Computed values

Task: estimate the LDA result for Cd2Hg2S3Se (No. 156) (ε_biax = -2% in the (10-10) plane).
Answer: V/N 24.9 Å³/atom

Task: estimate the PBE result for O5SbTa (No. 6).
Answer: harmonic mean of the directional hole effective masses 2.086 m_e

Task: estimate the PET-OMat-S (machine-learned potential) result for AgLi (No. 156) (under uniaxial strain of +3% in the [11-20] direction).
Answer: energy difference ΔE with respect to the unstrained lattice 1.257 meV/atom and uniaxial stress (+ tensile, − compressive) 0.793 GPa

Task: estimate the PBEsol result for HfZrN2 (P4/mmm) (P4/mmm order with 67% unlike pairs).
Answer: density 10.69 g/cm^3 and average nearest-neighbor distance ⟨dNN⟩ 2.259 Å

Q: What does PBE give for GeN4SiSn (No. 6) (ε_biax = +1% in the (001) plane)?
A: The CBM effective mass is 0.26 m_e.

Task: estimate the PBE+D3(BJ) result for Bi3SeTe2 (No. 156) ((0001)-plane biaxial strain: -2.4%, cell clamped out of plane) (remark: doubtful: the gap is so narrow that the bands may be inverted).
Answer: CBM effective mass 0.09 m_e

Q: What does MACE-MPA-0 (machine-learned potential) give for Hf2O6SnSr (No. 123)?
A: The V/N is 14.2 Å³/atom.

Q: What does PBEsol give for GeSi3 (No. 115) ((001)-plane biaxial strain: -4.5%, cell clamped out of plane)?
A: The lowest optical-branch frequency at the BZ center (negative for an imaginary mode) is 83.80 cm^-1.

Q: What does r2SCAN give for BaFeO3 (No. 221) (spin-polarized, FM)?
A: The density of states N(E) averaged over approximately EF ± 0.4 eV is 0.159 states/eV per atom, the near-EF spin polarization is 35.05 % and the largest on-site spin moment is 3.288 μ_B.

Q: What does PBE give for CdS3Zn2 (No. 186)?
A: The V/N is 22.2 Å³/atom.

Q: What does SCAN give for AgI6K2W (No. 225)?
A: The calculated E_gap is 0.00 eV.

Q: What does PBEsol give for TiCo2Ta (P4/mmm) (+1.2% shear strain between [001] and [110])?
A: The density of states N(E) averaged over approximately EF ± 0.4 eV is 1.083 states/eV per atom, the largest on-site spin moment is 0.833 μ_B, the energy difference ΔE with respect to the unstrained lattice is 0.425 meV/atom and the σ_shear is 0.870 GPa.

Q: What does LAK give for Mo2SSe2Te (No. 8)?
A: The calculated E_gap is 0.63 eV.

Task: estimate the rigid-ion Morse (force field) result for SnSi2O6 (C222) (+3% biaxial strain in the (001) plane).
Answer: V/N 17.1 Å³/atom

Q: What does vdW-DF-cx give for O3PbZr (No. 62)?
A: The calculated direct band gap is 2.681 eV.

Task: estimate the LDA result for cubic BaO3Ti (No. 221) (ε_biax = -2.4% in the (001) plane).
Answer: V/N 11.9 Å³/atom
Experimentally, unstrained BaO3Ti (Pm-3m) has a volume of 12.86 Å³/atom (diffraction).

Task: estimate the PBE result for Fe3Pt2 (No. 123) (NM calculation).
Answer: V/N 12.6 Å³/atom

Q: What does PBE give for IrNiGeSi (Pm)?
A: The V/N is 14.3 Å³/atom.

Task: estimate the optB88-vdW result for arsenopyrite (AsFeS) ((100)-plane biaxial strain: -3%, cell clamped out of plane) (remark: doubtful).
Answer: harmonic mean of the directional hole effective masses 1.267 m_e

Q: What does PBE+rVV10L give for F2LuN2Ta (No. 115)?
A: The calculated E_gap is 2.24 eV.

Task: estimate the GFN1-xTB (tight binding) result for wurtzite ClCu (ε_biax = +1% in the (0001) plane).
Answer: lowest optical-branch frequency at the BZ center (negative for an imaginary mode) 50.27 cm^-1

Q: What does PET-OMat-S (machine-learned potential) give for Co3Fe (P-3m1)?
A: The lowest optical-branch frequency at the BZ center (negative for an imaginary mode) is 84.44 cm^-1.

Q: What does PBEsol give for O2Ru (No. 225)?
A: The energy relative to the rutile phase is 167.0 meV/atom.

Q: What does EAM (force field) give for hcp Cu (P63/mmc)?
A: The Voigt–Reuss–Hill shear modulus is 45.05 GPa, the polycrystalline Young's modulus (Hill) is 122.3 GPa, the single-crystal elastic constant C11 is 221.5 GPa, the single-crystal elastic constant C12 is 127.5 GPa, the single-crystal elastic constant C13 is 80.80 GPa and the single-crystal elastic constant C33 is 265.0 GPa.
When Cu (fcc, Fm-3m) is measured, the shear modulus is 46 GPa and the Young's modulus is 129.8 GPa.